Calculated properties

NbAu2Co (#123)
functional: SevenNet-0 (machine-learned potential)
remark: doubtful: it relaxed to a cell whose proportions differ from the given one's by over 8%
ΔHf: 0.03 eV/atom

SrAg2SnSe4 (I-42m)
functional: PET-OMat-S (machine-learned potential)
ΔHf: -0.68 eV/atom

SrCuPb (P63/mmc)
functional: PET-OMAD-S (machine-learned potential)
remark: doubtful: it relaxed to a cell whose proportions differ from the given one's by over 8%
ΔHf: -0.25 eV/atom

CrAg3 (#221)
functional: PBEsol
ΔHf: 0.32 eV/atom

K2TaBr6 (#225)
functional: r2SCAN
ΔHf: -1.56 eV/atom

Cd3PbS2Te2 (#160)
functional: AM05
remark: doubtful: it includes the strain energy of another functional's geometry
ΔHf: -0.36 eV/atom

Au2Pb (Fm-3m)
functional: SCAN
ΔHf: 0.21 eV/atom
experiment: Au2Pb (Fd-3m): formation enthalpy = -9.29 kJ/mol (at 298 K, by solution calorimetry in liquid lead)

LaB6 (#221)
functional: HSE06
ΔHf: -0.60 eV/atom
experiment: formation enthalpy = -400.4 kJ/mol (298 K, solution calorimetry in Pt)

GdIrC2 (#62)
functional: PBE+U
ΔHf: 0.09 eV/atom

CaCoIn (#62)
functional: r²SCAN+rVV10
remark: doubtful: a missing or small moment may come from starting with too little spin, or none
ΔHf: 0.04 eV/atom

Ag4Y3SbO4S4 (#107)
functional: TM
remark: doubtful: it includes the strain energy of another functional's geometry
ΔHf: -1.72 eV/atom

AuGaS2 (#122)
functional: r2SCAN
ΔHf: -0.45 eV/atom